First-principles data

rev-vdW-DF2 gives Ti2AlC MAX phase in No. 194 an orientation-averaged shear modulus G of 116 GPa, a tensile modulus (isotropic) of 273 GPa, an isotropic Poisson's ratio of 0.178, a C11 of 308 GPa, a C12 of 63.2 GPa and a C13 of 63.3 GPa. As measured, it has a shear modulus of 119 GPa (MAX phase, hexagonal), a Young's modulus of 277.6 GPa (300 K, resonant ultrasound spectroscopy) and a Poisson's ratio of 0.19 (polycrystal, ultrasonic speeds of sound).

r2SCAN meta-GGA predicts that Nd2Te3 (neodymium(III) telluride) in No. 62 has an average volume per atom of 33.1 Å3/atom. Experiment gives it a volume of 31.72 Å³/atom (153 K, diffraction).

r2SCAN meta-GGA gives hexagonal sodium antimonide an enthalpy of formation of -0.58 eV/atom. In the lab, Na3Sb (P63/mmc) shows a formation enthalpy of -219.5 kJ/mol (298 K).

revPBE gives monoclinic lanthanum dititanate an average volume per atom of 13.4 Å3/atom. Measurements on La2Ti2O7 (P21) find a volume of 12.65 Å³/atom (diffraction).